DFT results

According to PBE+D3(BJ), Ga₂AlP₂Sb (P3m1) has a cell volume per atom of 23.0 A^3/atom.
According to DFT-PBE, face-centered cubic Co (under uniaxial strain of +1.5% in the [111] direction, other dimensions fixed) has a density of states N(E) averaged over approximately EF ± 0.2 eV of 1.203 states/eV per atom, an average Fermi velocity of 3.638 10⁵ m/s, a spin polarization near the Fermi level of -74.88 %, a maximum spin magnetic moment on a single atom of 1.691 μ_B, a strain energy of 2.713 meV/atom and a uniaxial stress σ (positive in tension) of 5.640 GPa. Experiment gives Co (cubic close-packed (fcc), nanocrystalline, Fm-3m) an ordered moment of 1.8 μB (film, 21.6 nm, for Co, 300 K, SQUID magnetometry).
According to EDIP (force field), 2H-SiC (P63mc) (+2.25% shear strain between [0001] and [1-100]) has a strain energy of 2.326 meV/atom and a τ_shear of 3.179 GPa.
At the DFT-PBE level, Hg₂ZnTe₃ (C2) shows a K0 of 16 GPa.
According to DFT (LDA), inverse Heusler Mn₂CoSi has a density of states N(E) averaged over approximately EF ± 0.2 eV of 0.823 states/eV per atom, an average Fermi velocity of 1.335 10⁵ m/s, a spin polarization near the Fermi level of 91.76 % and a maximum spin magnetic moment on a single atom of 2.369 μ_B.
At the DFT (LDA) level, MnBr₂ (C2/m) (shear strain of +3% between the [010] and [001] directions) shows a net magnetization of 0.00 μ_B/atom.
At the SevenNet-l3i5+D3(BJ) (machine-learned potential) level, RbLiMgF4 (P4/mmm) (at 8 GPa) shows a cell volume per atom of 13.1 A^3/atom.
According to DFT-r2SCAN, Ni₃Cu₃Sn₂ (Pm) has an average distance from the Cu site to the atoms in its nearest-neighbour shell of 2.752 angstrom.
At the AM05 level, ZrCS (C2/m) ((001)-plane biaxial strain: +1%) shows a density of states N(E) averaged over approximately EF ± 0.2 eV of 0.231 states/eV per atom.
According to DFT-r2SCAN, GaIn₃Sb₄ (Amm2) has a cell volume per atom of 33.7 A^3/atom.
At the Tersoff (force field) level, Ge₃Si (P3m1) (shear strain of +6.75% between the [0001] and [11-20] directions) (remark: without LO-TO splitting) shows a highest-frequency Γ mode without LO–TO splitting of 438 1/cm.
At the MS2 level, CaAl2 (I4/mmm) shows a density of states N(E) averaged over approximately EF ± 0.2 eV of 0.402 states/eV per atom.
According to PBE+D3(BJ), Al4TeSe2S (P3m1) has a cell volume per atom of 25.1 A^3/atom.
At the CHGNet 0.3.0 (machine-learned potential) level, MnTe (Cmcm) ((001)-plane biaxial strain: +3%) (remark: doubtful) shows a cell volume per atom of 23.3 A^3/atom. Experiment gives unstrained MnTe (P63/mmc) a volume of 25.70 Å³/atom (300 K, diffraction).
According to EAM (force field), TaMo (Cmmm) ((001)-plane biaxial strain: +0.8%) has a strain energy of 2.407 meV/atom and a mean in-plane normal stress in the tension-positive convention of 2.854 GPa.
At the DFT (LDA) level, In₂Al₄As₄BiP (P3m1) (under an applied pressure of 4.5 GPa) shows a density of states N(E) averaged over approximately EF ± 0.4 eV of 0.146 states/eV per atom.
At the DFT-PBEsol level, GeSiO4 (C2/m) shows a cell volume per atom of 8.6 A^3/atom.
According to DFT-PBE, MoSnO4 (Cmmm) has a density of states N(E) averaged over approximately EF ± 0.4 eV of 0.406 states/eV per atom and a maximum spin magnetic moment on a single atom of 1.469 μ_B.
At the PET-MAD-S 1.6 (machine-learned potential) level, Pb₂GeSe₃ (P-3m1) (P-3m1-type order, 17% pairs of dissimilar atoms) shows a cell volume per atom of 27.1 A^3/atom.
According to MACE-MPA-0 (machine-learned potential), NaBiZr₂O₆ (Fm-3m) (remark: without LO-TO splitting) has a highest-frequency Γ mode without LO–TO splitting of 834 1/cm.
According to revPBE, Cu3Au-type PtCu₃ has a cell volume per atom of 13.2 A^3/atom.
At the AM05 level, MgGaAlO₄ (Imma) (+3% biaxial strain in (001), no Poisson relaxation) shows a theoretical smallest valence-to-conduction band gap at the same k-point of 3.403 eV.
At the DFT-PBEsol level, Al₃NPAs (P3m1) ((0001)-plane biaxial strain: +1%) shows a strain energy of 1.884 meV/atom and a mean in-plane normal stress in the tension-positive convention of 1.796 GPa.
At the DFT-PBEsol level, Li2SnF6 (P-31m) (-0.5% uniaxial strain along [11-20]) shows a theoretical smallest valence-to-conduction band gap at the same k-point of 4.966 eV.